Simulation summary

Crystal & Space group & System & Theory & Volume per atom [A^3/atom] & observed \\
\hline
Ga$_2$InSb$_2$As & P3m1, #156 & under biaxial strain of +0.5% in the (11$\bar{2}$0) plane & MACE-MPA-0 (machine-learned potential) & 30.2 & - \\
PbPt & P6$_3$/mmc, #194 & under biaxial strain of -1% in the (10$\bar{1}$0) plane & DFT (PBEsol) & 21.6 & unstrained PbPt (P63/mmc): volume 21.49 Å³/atom (diffraction) \\